K2MgPa2Se6 in C2/m
functional: r2SCAN+rVV10
net magnetic moment: 0.00 μB per atom

Sn8Co7 in No. 10
functional: r2SCAN
net magnetic moment: 0.42 μB per atom

InPt2Np2 in No. 127
functional: r2SCAN
net magnetic moment: 0.00 μB per atom

RhFeZrSi2 in No. 119
functional: r2SCAN
net magnetic moment: 0.00 μB per atom

Np2LaRb3O9 in No. 164
functional: r2SCAN+U
net magnetic moment: 0.00 μB per atom

CrFeY2O6 in No. 14
functional: r2SCAN+U
net magnetic moment: 0.20 μB per atom

V2Lu2O7 in No. 1
functional: r2SCAN+U
net magnetic moment: 0.18 μB per atom
experimental value: V2Lu2O7 (Fd-3m): net moment = 0.176 μB/atom (at 5 K, by magnetisation measurements, on a polycrystal)

Fe21O23 in No. 1
functional: r2SCAN+U
net magnetic moment: 0.00 μB per atom

Ag5NaCl12 in No. 2
functional: r2SCAN+rVV10
net magnetic moment: 0.00 μB per atom

Ba20Ga5Rh7O44 in Pm
functional: r2SCAN
net magnetic moment: 0.16 μB per atom

Hf3TiPd12 in P4/mmm
functional: r2SCAN
net magnetic moment: 0.00 μB per atom

IrU3Rb2O12 in No. 166
functional: r2SCAN
net magnetic moment: 0.00 μB per atom